Compound, Symmetry, Case, Functional, Calculated band-gap energy [eV], experiment
zirconium vanadium germanide (Zr2V2Ge3), C2/m, -, r²SCAN, 0.00, -
Si2CO6, C2, "+1.5% biaxial strain in the (001) plane, other dimensions held", HSE06, 8.03, -
Ta7Ni intermetallic, Im-3m, +1.5% (110) biaxial strain, HSE06, 0.00, -
Ga2Al2NP3, P3m1, +1.5% uniaxial strain along [0001], GGA-PBEsol, 0.00, -
V5Pd intermetallic, C2/m, -, GGA-PBEsol, 0.00, -
Ni2PdAuSn2 intermetallic, P4/nmm, -, HSE06, 0.00, -
CuTi intermetallic, Pm-3m, constrained to the CuZr lattice, WC, 0.00, -
Sc3AlSe3S3, R3, -, LDA, 1.10, -
barium zirconium tin oxide (Ba2ZrSnO6), P4/mmm, -, GW (G0W0 from PBEsol), 5.17, "BaZr0.5Sn0.5O3 (alloy, Pm-3m): band gap 4.2 eV (UV-vis diffuse reflectance at room temperature)"
B2S4Sr, I4/m, -, DD-RSH-CAM, 4.33, -
rubidium aluminum hafnium oxide (RbAlHf2O6), P4/mmm, -, HSE06, 3.97, -
ordered Ba0.5Sr0.5InSb, P-3m1, constrained to the BaSrAg2Sb2 lattice, HSEsol, 0.00, -